Simulation summary

crystal, space group, system, functional, mean atomic volume [Å^3/atom], measured
orthorhombic NbZr3N4, "Pmm2, no. 25", -, DFT (PBEsol), 11.4, -
tetragonal Ni2RhSc, "P4/mmm, no. 123", -, SevenNet-0 (machine-learned potential), 13.7, -
B19 PtV, -, "ε_[001] = +1.5%, uniaxial", rVV10, 14.7, unstrained PtV (P4/mmm): volume = 14.08 Å³/atom (diffraction)
orthorhombic RhCr, "Pmma, no. 51", under an applied pressure of 6 GPa, DFT (PBEsol), 12.1, -
LaTi3, Cmmm, -, DFT (PBEsol), 19.3, -
monoclinic V3WSi3Ge, "Pm, no. 6", -, PET-OMat-S (machine-learned potential), 13.9, -
InGa4As2Sb3, Imm2, -1% biaxial strain in the (001) plane, DFT (PBEsol), 26.9, -
atokite (SnPd3), -, "biaxial ε∥ = +3%, (110) plane", MACE-MPA-0 (machine-learned potential), 17.3, unstrained SnPd3 (Pm-3m): volume = 15.71 Å³/atom (diffraction)